Calculated properties

Calculations on TiW3Si5 (Cm, No. 8) with rev-vdW-DF2 yield an E_form of -0.27 eV/atom.
With PBE0@PBE, we obtain for zirconium silicate (ZrSiO4) (I-4m2, No. 119) a theoretical minimum vertical band gap of 6.012 eV.
Calculations on GeSi5 (Cmc21) with LDA yield a volume per atom of 21.4 Å³ per atom.
In the lab, ZnS (P63mc) shows a bulk modulus of 76 GPa (single crystal). With Stillinger-Weber (force field), we obtain for wurtzite ZnS (P63mc) a compression modulus of 80 GPa.
Calculations on PbPt6Sb (P4/mmm, No. 123) (uniaxially strained by +0.75% along [110]) with PBE yield a theoretical Eg of 0.00 eV.
With PBE, we obtain for HfTaSi8C10 (Cm) an E_form of -0.10 eV/atom.
With rev-vdW-DF2, we obtain for Na3BN2 (P21/c, No. 14) ((100) biaxial strain, ε = -0.8%) a conduction-band effective mass of 0.45 mₑ.
With PBE, we obtain for ordered IrPdGe0.25Si1.75 (Pm, No. 6) ([010]–[001] shear strain: +1.5%) a density of electronic states g(E) within roughly 0.4 eV on either side of the Fermi level of 0.259 states/eV per atom, an energy difference ΔE with respect to the unstrained lattice of 0.835 meV atom⁻¹ and a τ_shear of 1.187 GPa.
Calculations on rock-salt silver chloride (Fm-3m, No. 225) (uniaxially strained by +1.5% along [110]) with rSCAN (remark: doubtful) yield a hole conductivity effective mass (directional harmonic mean) of 0.682 mₑ.
With PBEsol, we obtain for InCu2ScS4 (I-4, No. 82) ((100) biaxial strain, ε = +1.5%) a volume per atom of 20.7 Å³ per atom.
Calculations on GaAl5P6 (P31m, No. 157) with PBE+D3 (remark: doubtful: it includes the strain energy of another functional's geometry) yield an E_form of -0.60 eV/atom.
With PBEsol, we obtain for Sn2CuAu (P-3m1, No. 164) (+3% (10-10) biaxial strain, out-of-plane dimension fixed) a density of electronic states g(E) within roughly 0.2 eV on either side of the Fermi level of 0.345 states/eV per atom, an average vF of 10.95 10⁵ m/s, an energy difference ΔE with respect to the unstrained lattice of 20.60 meV atom⁻¹ and a mean biaxial stress (tension positive) of 5.174 GPa.